Calculated properties

Calculations on tetragonal TmPO₄ (#141) with BLYP yield an aggregate shear modulus of 66.7 GPa, an isotropic modulus of elasticity E of 172 GPa, an effective isotropic Poisson ratio of 0.288, an elastic constant C11 of 246 GPa, an elastic constant C12 of 26.1 GPa and an elastic constant C13 of 92.7 GPa. Experimentally, it has a Young's modulus of 162 GPa (polycrystal, 98% dense) and a Poisson's ratio of 0.303 (polycrystal, 98% dense). Calculations on α-Zn₃P₂ with SCAN yield an atomic volume of 18.1 Å^3/atom. When it is measured, the volume is 18.59 Å³/atom (diffraction). Calculations on hexagonal Ti₃GeC₂ (#194) with PBEsol, Reuss's bound at 300 K, on the crystal relaxed again in that yield a bulk modulus B of 182 GPa. In the lab, it shows a bulk modulus of 169 GPa (sound velocities). With CAM-B3LYP, we obtain for Pb7Bi4Se13 (C2/m) (on the r2SCAN+rVV10 structure) a calculated minimum direct band gap of 3.17 eV. Experiment gives Pb7Bi4Se13 (C2/m) an optical gap of 0.23 eV (at an unstated temperature, by diffuse reflectance). Calculations on filled skutterudite Fe₄PrP₁₂ with vdW-DF2 yield an aggregate shear modulus of 96.8 GPa, an isotropic modulus of elasticity E of 226 GPa, an effective isotropic Poisson ratio of 0.167, an elastic constant C11 of 245 GPa, an elastic constant C12 of 46.9 GPa and an elastic constant C13 of 46.9 GPa. Calculations on full-Heusler MnRu₂Ge with revPBE+D3 yield an atomic volume of 13.0 Å^3/atom. Calculations on monoclinic WZnO₄ with r²SCAN+D3 (remark: the highest polar mode's) yield a TO phonon frequency at Γ of 864 cm-1. With r²SCAN+rVV10, we obtain for rock-salt MnO (Fm-3m) (remark: in its own antiferromagnetic order) a magnetic moment per atom of 0.00 Bohr magnetons per atom. Calculations on cubic Ti₂SrBaO₆ (#225) with vdW-DF3-opt2 yield an a-axis lattice constant of 7.900 Å. Calculations on Fe2P (P-62m) with vdW-DF2 yield an elastic constant C33 of 250 GPa, an elastic constant C44 of 73.2 GPa and an elastic constant C66 of 73.6 GPa. With r²SCAN+rVV10, we obtain for Cr₂CdSe₄ spinel an elastic constant C33 of 99.3 GPa, an elastic constant C44 of 37.4 GPa and an elastic constant C66 of 37.4 GPa. Calculations on CeRu4Sb12 (Im-3) with revPBE yield an a-axis lattice constant of 9.422 Å. As measured, CeRu4Sb12 (Im-3) has a = 9.266 Å (X-ray diffraction). Calculations on B19 TiPt (Pmma) with LAK (remark: in its own antiferromagnetic order) yield a magnetic moment per atom of 0.00 Bohr magnetons per atom. With hybrid DFT (HSE06), we obtain for rock-salt SnTe (#225) a calculated bandgap energy of 0.22 eV. When SnTe (Fm-3m) is measured, the band gap is 0.18 eV (NaCl type, 300 K). With vdW-DF3-opt2, we obtain for diopside (MgCaSi₂O₆) an atomic volume of 11.0 Å^3/atom. As measured, MgCaSi2O6 (C2/c) has a volume of 10.96 Å³/atom (297 K, diffraction). With DFT (r2SCAN), we obtain for hausmannite (Mn₃O₄) a calculated minimum direct band gap of 1.17 eV. With BLYP, we obtain for trigonal Nb₂Mg₄O₉ (#165) an atomic volume of 11.3 Å^3/atom. When it is measured, the volume is 10.79 Å³/atom (diffraction). With r²SCAN+rVV10, we obtain for chalcopyrite GaAgSe₂ an elastic constant C33 of 68.3 GPa, an elastic constant C44 of 14.8 GPa and an elastic constant C66 of 26.6 GPa. Measurements on it find a C33 of 70.7 GPa (inelastic neutron scattering), a C44 of 21.2 GPa (inelastic neutron scattering) and a C66 of 24.7 GPa (inelastic neutron scattering). With r²SCAN+rVV10, corrected for spin-orbit coupling, we obtain for bismutocolumbite (NbBiO₄) an E_form of -2.28 eV per atom. Calculations on SrC₂-I with r²SCAN+D3 yield an E_form of -0.14 eV per atom. Experiment gives SrC2 (I4/mmm) a formation enthalpy of -18 kcal/mol (298 K). With MS2, we obtain for yttrium aluminum garnet (Al₅Y₃O₁₂) an E_form of -3.40 eV per atom. When it is measured, the formation enthalpy is -7177 kJ/mol (298 K, calorimetry). Calculations on RuO2 (P42/mnm) with PBE0 yield a highest zone-center phonon frequency with LO-TO splitting of 800 cm-1. Calculations on cubic UO (#225) with BEEF-vdW yield an E_form of -2.35 eV per atom. With r²SCAN+D4, we obtain for tetragonal BiOI a highest zone-center phonon frequency with LO-TO splitting of 496 cm-1. With DFT (PBE), we obtain for fluorite EuF₂ an elastic constant C33 of 111 GPa, an elastic constant C44 of 26.4 GPa and an elastic constant C66 of 26.4 GPa. When it is measured, the C44 is 31.7 GPa (fluorite, single crystal, 77 K, ultrasonic). Calculations on ilmenite-type TiNiO₃ with r²SCAN+rVV10 (remark: without LO-TO splitting) yield a highest-frequency Γ mode without LO–TO splitting of 700 cm-1. As measured, it has a highest zone-centre phonon of 705 cm⁻¹ (powder, Raman spectroscopy). Calculations on trigonal Bi₂Mg₂Ca (#164) (on the r2SCAN+rVV10 structure) with QSGW yield a calculated bandgap energy of 1.58 eV. Calculations on potassium blue bronze (Mo₁₀K₃O₃₀) with MS2 yield a magnetic moment per atom of 0.00 Bohr magnetons per atom. With r²SCAN+rVV10, we obtain for zincite (ZnO) an E_form of -1.67 eV per atom. In experiments on ZnO (P63mc), the formation enthalpy is -348.3 kJ/mol (zincite, 298 K). With optB86b-vdW, we obtain for CdI2-type TiCl2 (P-3m1) (remark: in its own antiferromagnetic order) a magnetic moment per atom of 0.00 Bohr magnetons per atom. With BLYP, we obtain for argutite (GeO₂) an elastic constant C33 of 473 GPa, an elastic constant C44 of 120 GPa and an elastic constant C66 of 206 GPa. In experiments on GeO2 (P42/mnm), the C33 is 599.4 GPa (rutile structure, 298 K), the C44 is 161.5 GPa (single crystal, ultrasonics) and the C66 is 258.4 GPa (single crystal, ultrasonics). With revPBE+D3, we obtain for tetragonal CuBaTeF (#129) an E_form of -1.88 eV per atom.